First-principles data

According to PBEsol, indium sulfide (InS) (space group I4/mmm) has a cell volume per atom of 28.6 Å³/atom. Experimentally, InS (Pnnm) has a volume of 23.29 Å³/atom (diffraction).

At the PBEsol level, strontium chromium fluoride (SrCrF6) (space group P312) shows a B_0 of 35 GPa.

At the r2SCAN+D3(BJ) level, rubidium tantalum niobium oxide (Rb4Ta3NbO12) (space group Im-3m) (remark: without LO-TO splitting) shows a highest optical phonon frequency at Γ of 848 1/cm.

At the PBEsol level, potassium calcium zinc fluoride (K2CaZnF6) (space group Fm-3m) shows a lowest ω_opt(Γ) (< 0 if imaginary) of -71.17 1/cm, a direction-averaged optical dielectric constant of 2.225, a zero-frequency electronic refractive index (directional average) of 1.492 and a Δn (n_e − n_o) of 0.000.

At the r2SCAN level, D03 Fe3Ga (under +2.25% shear between [001] and [110]) shows an avg. NN distance r_NN of 2.482 Å, a shortest bond length from Fe to its first coordination sphere of 2.482 Å and a longest Fe–X distance (X = first-shell neighbor) of 2.536 Å.

According to LDA, hafnium titanium aluminum boride (HfTi2AlB) (space group P4/mmm) has a computed electronic band gap of 0.00 eV.

At the LDA level, β-As2Te3 (ε_[0001] = -4.5%, uniaxial) shows a lowest ω_opt(Γ) (< 0 if imaginary) of 40.29 1/cm.

According to TM, Ca3ZnN2O (space group P4/mmm) has an enthalpy of formation of -1.38 eV per atom.

According to HSE12s, gallium phosphide (GaP) (space group Fm-3m) (in the InP lattice) has a density of states within about 0.2 eV of the Fermi energy of 0.546 states/eV per atom and an average Fermi velocity of 8.959 10⁵ m/s.

At the HISS level, SrZnSi (space group P63/mmc) shows a cell volume per atom of 23.9 Å³/atom.

At the PBEsol level, Cs2HgGeSe4 (space group I-42m) shows a direction-averaged hole mass m_h (harmonic mean) of 0.611 m0, a modulus of rigidity (Hill average) of 8.76 GPa, a polycrystalline Young's modulus (Hill) of 23.06 GPa, a C11 of 33.98 GPa and a C12 of 11.86 GPa.

According to r2SCAN, Ag2Zn2TeO6 (space group C2/m) has an electron effective mass m* of 0.45 m0.

At the r2SCAN-L level, Ir6SiGe (space group I-42m) (ε_[001] = +2.25%, uniaxial) shows a cell volume per atom of 14.4 Å³/atom.

According to HSE06, TiSi3C4 (space group P3m1) (ε_[0001] = +1.6%, uniaxial) has a computed electronic band gap of 1.54 eV.

At the rVV10 level, Be2Br3I (space group Cm) (in the Be2Cl3I lattice) (remark: without LO-TO splitting) shows a highest optical phonon frequency at Γ of 561 1/cm.

According to r2SCAN, MgO2 (space group Pa-3) has an enthalpy of formation of -1.87 eV per atom. In the lab, it shows a formation enthalpy of -148.9 kcal/mol, or -2.152 eV/atom (298 K).

According to PBEsol, intermetallic Pt5Cu (space group Cmmm) has a Debye temperature from elastic constants of 290.2 K.

According to r2SCAN+rVV10, hafnium palladium nitride (Hf2PdN) (space group R3m) has an enthalpy of formation of -1.27 eV per atom.

At the LDA level, strontium manganese oxide (Sr2MnO3) (space group Immm) (remark: doubtful: it includes the strain energy of another functional's geometry) shows an enthalpy of formation of -2.78 eV per atom.

According to HSE06, Zr3Te2Se (space group R32) has a modulus of rigidity (Hill average) of 67.69 GPa, a polycrystalline Young's modulus (Hill) of 168.9 GPa, a Γ-point frequency of the computational cell's topmost phonon branch of 240.0 1/cm, an enthalpy of mixing ΔH_mix from the P-6m2 end members ZrTe and ZrSe of 45.15 meV atom⁻¹, an isotropic Poisson ratio (VRH) of 0.248 and a polycrystalline longitudinal sound velocity of 5.190 km s⁻¹.

According to WC, intermetallic Zr5VAu2 (space group P-4m2) (remark: not the ground state) has a density of states within about 0.4 eV of the Fermi energy of 1.002 states/eV per atom, a spin polarisation near the Fermi level of -5.27 % and a highest spin moment of any atom of 1.080 μ_B.

At the PBEsol level, Cs2SCl4Br2 (space group I4/mmm) shows a C33 of 15.77 GPa, a C44 of 7.58 GPa, an isotropic Poisson ratio (VRH) of 0.260, a polycrystalline longitudinal sound velocity of 2.369 km s⁻¹, a v_t (polycrystal) of 1.350 km s⁻¹ and a Debye temperature from elastic constants of 143.1 K.

According to PET-OMAD-S (machine-learned potential), Mg2BeHgZn2TeS5 (space group P1) has a B_0 of 62 GPa.

According to r2SCAN+D3(BJ), beta-GaS (space group P6_3/mmc) (initial symmetry P63/mmc) has a direction-averaged lattice contribution to the thermal conductivity at 300 K of 26.95 W/mK, a 300 K lattice thermal conductivity (LTC) transverse to the c axis of 39.51 W/mK and an average κ_L at 300 K (isotopically pure) of 29.09 W/mK. In the lab, it shows a thermal conductivity of 10 W/(m K) (single crystal, in the basal plane, 295 K, steady-state heat flow).